Computed values

DFT-PBEsol run on ordered Ta0.5Nb0.5 (space group Pm-3m, No. 221), lattice parameters set to TaMo values finished: electrical resistivity at 300 K = 10.9 μΩ-cm [experiment: unstrained Ta0.5Nb0.5 (alloy, Im-3m): resistivity = 16.66 μΩ cm (300 K, drawn wire)]
DFT-PBEsol run on AuIn2 (space group Fm-3m), -1% biaxial strain in the (001) plane finished: electrical resistivity at 300 K = 7.4 μΩ-cm [experiment: unstrained AuIn2 (Fm-3m): resistivity = 8 μΩ cm (295 K, quoted from Jan et al.)]